Computed values

formula & space group & case & functional & remark & result & expt. \\
\hline
beta-platinum(IV) oxide (001) surface & Pnnm & 6.3-Å-thick slab & HSE06 & doubtful & computed E$_g$ 0.45 eV & PtO2 (P-3m1): band gap 1.3 eV (film, optical) \\
Hg$_2$Cd$_2$SeS$_3$ & Cm & - & Stillinger-Weber (force field) & - & cell volume per atom 25.7 Å3/atom & - \\
CdPb$_4$Te$_2$S$_3$ & Immm & - & AM05 & - & computed E$_g$ 0.36 eV & - \\
Au$_4$MgSr$_2$Ge$_3$ & P$\bar{4}$m2 & - & PBEsol & - & DOS within ~0.4 eV of E$_F$ 0.407 states/eV per atom & - \\
HgCs & P$\bar{1}$ & cadmium at the mercury position (9-fold site), site fraction 1/16 & r2SCAN & - & a-axis lattice constant 7.304 Å; b lattice parameter 7.600 Å; cell parameter along the c axis 7.699 Å; ⟨d⟩ from the doped site to its 2 NNs 2.957 Å; relative change in mean atomic volume 0.318 % & - \\
InScYN$_3$ & P2/m & neutral yttrium vacancy, vs. pure elements, 24 atoms/cell & mBEEF & doubtful: it includes the strain energy of another functional's geometry & ΔE$_f$ 9.03 eV & - \\
Na2SrO2 & P-3m1 & (11-20) surface, 7.5 Å film & HISS+SOC & doubtful: it includes the strain energy of another functional's geometry & γ$_{surf}$ 0.91 J m-2 & - \\
Ni$_5$MnP & P4/mmm & neutral nickel self-interstitial, 28-atom supercell & PBEsol+DMFT & - & largest paramagnetic-state d-shell local moment at long times 3.701 μ_B; largest instantaneous d-shell magnetic moment 3.828 μ_B & - \\
Sc$_2$Si$_3$ & Fdd2 & - & PBEsol & - & ΔH$_f$ -0.71 eV atom⁻¹ & - \\
K2CaSn2S4 & C2/m & (100) surface, 6.5 Å film & TM & doubtful: it includes the strain energy of another functional's geometry & γ$_{surf}$ 0.32 J m-2 & - \\
RhLiSe$_2$ & P$\bar{3}$m1 & - & HSE06 & - & computed lowest direct bandgap 1.574 eV & - \\
dittmarite-type KH$_2$MnPO$_5$ (100) surface & - & 5.7-Å-thick slab & LDA+U & not the ground state; doubtful: it includes the strain energy of another functional's geometry & γ$_{surf}$ 0.71 J m-2 & - \\
TaCa$_3$N$_3$ (001) surface & Cmcm & 12.7-Å-thick slab & BLYP & - & IP 2.07 eV & - \\
Sc3As2S & Immm & (010) surface, 8.0 Å film & MS-PBEl & - & DOS within ~0.2 eV of E$_F$ 0.289 states/eV per atom & - \\
GaY$_4$AsS$_2$ & P2/m & neutral arsenic vacancy, vs. pure elements, 32 atoms/cell & PBEsol & - & ΔE$_f$ 3.30 eV & - \\
TiV2WN2 & Imm2 & (010) surface, 4.2 Å film & r2SCAN & - & γ$_{surf}$ 1.99 J m-2 & - \\